DFT results

formula & space group & case & method & remark & result & lab value \\
\hline
ZrTa2Al4 & I4/mmm & (101) surface, 4.2 Å film & r2SCAN+SOC & - & specific surface energy 1.99 J m⁻² & - \\
DyNiIn2 & Cmcm & (001) facet, 3.7-Å-thick slab & WC & - & theoretical energy band gap 0.00 eV & - \\
ScPtGaAl & - & (110)-oriented film, slab thickness of about 12 Å, surface indexed in the ordered cell & GGA-PBEsol & - & theoretical energy band gap 0.00 eV & - \\
tetragonal SrTiO3 & I4/mcm & Ca substituting for Sr, 1 in 8 & HSE & - & theoretical largest spacing between adjacent energy levels near the Fermi level 3.459 eV; theoretical occupied-unoccupied gap 3.459 eV & undoped SrTiO3 (perovskite, I4/mcm): band gap 3.26 eV (single crystal, 3 K, optical absorption) \\
CaPtCuGa2 & I-4m2 & (100) facet, 4.1-Å-thick slab & HSE & - & work function 3.68 eV & - \\
HfTiGe2O8 & Pm & O-site S (SO) (site 1 of 8), S doping level: 12.5% & HSE & - & lattice parameter along the a axis 4.623 Å; lattice constant b 3.072 Å; length of lattice vector c 9.448 Å; volume change per atom 7.859 % & - \\
Mo3WS6 & Pm & - & r²SCAN & - & volumetric mass density 6.597 g cm⁻³; ⟨dNN⟩ 2.387 Å; lattice parameter along the a axis 6.157 Å; lattice constant b 3.219 Å; length of lattice vector c 8.645 Å; interaxial angle β in the conventional cell 102.7 degrees & - \\
Cu3Sn & P63/mmc & (10-10) surface, 4.8 Å film & HISS & doubtful & density of electronic states g(E) within roughly 0.2 eV on either side of the Fermi level 0.293 states/eV per atom & - \\